{"formula": "B4 ZnO", "case": "-0.5% equibiaxial strain in (0001)", "xc": "HSE06@PBE", "theoretical energy gap [eV]": 2.6, "experimental value": "unstrained ZnO (P63mc): band gap = 3.2 eV (300 K)"}
{"formula": "YAlN2", "sg": "P3m1", "case": "-1% biaxial strain in the (0001) plane", "xc": "HSE06@PBE", "theoretical energy gap [eV]": 2.9}
{"formula": "stishovite (SiO2)", "sg": "P42/mnm", "case": "at 8 GPa", "xc": "B3LYP", "theoretical energy gap [eV]": 8.3, "experimental value": "SiO2 (P42/mnm) at ambient pressure: optical gap = 8.75 eV (single crystal, 290 K, optical absorption threshold)"}
{"formula": "diamond-cubic Ge", "sg": "Fd-3m", "case": "external pressure of 3 GPa", "xc": "PBEsol", "theoretical energy gap [eV]": 0.2}